Simulation summary

We ran PBEsol+U on tetragonal scheelite bismuth vanadate and found that its volume per atom is 12.7 A^3/atom. As measured, BiVO4 (Pbcn) has a volume of 13.44 Å³/atom (diffraction). When YAlPAs in Cc is calculated with TM, the volume per atom is 21.6 A^3/atom. When Mg₄GeSiO₈ in P3m1 is calculated with DFT-PBEsol, the electron effective mass is 0.41 m₀. When magnesium molybdate in I4₁/a is calculated with DFT (r2SCAN), the formation energy is -2.42 eV per atom. Experimentally, MgMoO4 (C2/m) has a formation enthalpy of -1400.8 kJ/mol (298 K). When tin monoxide in Pmn2₁ (-1% biaxial strain in the (001) plane) is calculated with DD-r2SCANH, the theoretical lowest direct bandgap is 3.076 eV. When unstrained SnO (P4/nmm) is measured, the smallest direct gap is 2.27 eV. We ran hybrid DFT (HSE06) on NbWGe2Si2 in Cmmm and found that its theoretical band gap E_g is 0.00 eV. We ran DFT (r2SCAN) on Cu₂In in C2/c and found that its mass per unit volume is 9.058 g/cm³, its average nearest-neighbor distance ⟨d_NN⟩ is 2.618 Å, its unit-cell edge length a is 8.117 Å, its b is 4.853 Å, its lattice constant c is 5.385 Å and its interaxial angle β in the conventional cell is 123.3 degrees. We ran DFT (r2SCAN) on Mg5PdIn in P4/mmm and found that its formation energy is -0.30 eV per atom. We ran PBEsol+SOC on YMnFeSi₂ in I-4m2 and found that its magnetization M is 0.55 Bohr magnetons per atom. When scandium tantalate in I-4m2 (-0.75% uniaxial strain along [001]) is calculated with DFT (r2SCAN) (remark: without LO-TO splitting), the maximum zone-center phonon frequency (no LO-TO splitting) is 689 1/cm. When Ga₂B₂AsP₃ in Pm is calculated with r2SCAN+SOC, the electron effective mass is 0.46 m₀. When K₃NaCu₂As₂ in Pm is calculated with r2SCAN+D3(BJ), the volume per atom is 25.2 A^3/atom. When Be₂CdZn₂Se₅ in R3m is calculated with DD-r2SCANH, the theoretical lowest direct bandgap is 2.909 eV. We ran rVV10 on W₄SeTe₇ in Cm (-1.6% uniaxial strain along [001]) and found that its lowest zone-center optical phonon frequency (negative if imaginary) is 20.46 1/cm. We ran DFT (LDA) on Ti₃AuN₂ in P6₃/mmc (remark: doubtful: it includes the strain energy of another functional's geometry) and found that its formation energy is -1.64 eV per atom. We ran hybrid DFT (HSE06) on Ta₃V₂ in Fmmm and found that its electronic density of states near the Fermi level (within about 0.4 eV) is 1.201 states/eV per atom. When WRh₂Al in P4/mmm is calculated with r2SCAN+rVV10, the volume per atom is 13.8 A^3/atom. When Rb₂MnCl₄Br₂ in I4/mmm (on the lattice of K2MnCl4Br2) is calculated with hybrid DFT (HSE06), the theoretical band gap E_g is 1.36 eV. When SrScSb in P4/nmm is calculated with DFT (r2SCAN), the volume per atom is 30.1 A^3/atom. We ran PET-OMat-S (machine-learned potential) on In₃AlSbAs₃ in Cm (remark: without LO-TO splitting) and found that its maximum zone-center phonon frequency (no LO-TO splitting) is 329 1/cm. When In7AlP8 in R3m is calculated with DFT (r2SCAN), the mass per unit volume is 4.465 g/cm³, the average nearest-neighbor distance ⟨d_NN⟩ is 2.518 Å, the unit-cell edge length a is 4.138 Å, the lattice constant c is 81.16 Å and the mean bond length between the P site and its 4 nearest neighbours is 2.535 Å. We ran SevenNet-0 (machine-learned potential) on hafnium germanate in Cmmm (at 10 GPa) and found that its volume per atom is 10.7 A^3/atom. In the lab, HfGeO4 (I41/a) at ambient pressure shows a volume of 10.34 Å³/atom (diffraction). We ran DFT (r2SCAN) on SrCaSb₄ in P-1 (+0.5% biaxial strain in the (001) plane) and found that its volume per atom is 31.3 A^3/atom. When GeTi₂SiSb₂ in P-4m2 is calculated with PET-OMat-S (machine-learned potential) (remark: without LO-TO splitting), the maximum zone-center phonon frequency (no LO-TO splitting) is 294 1/cm.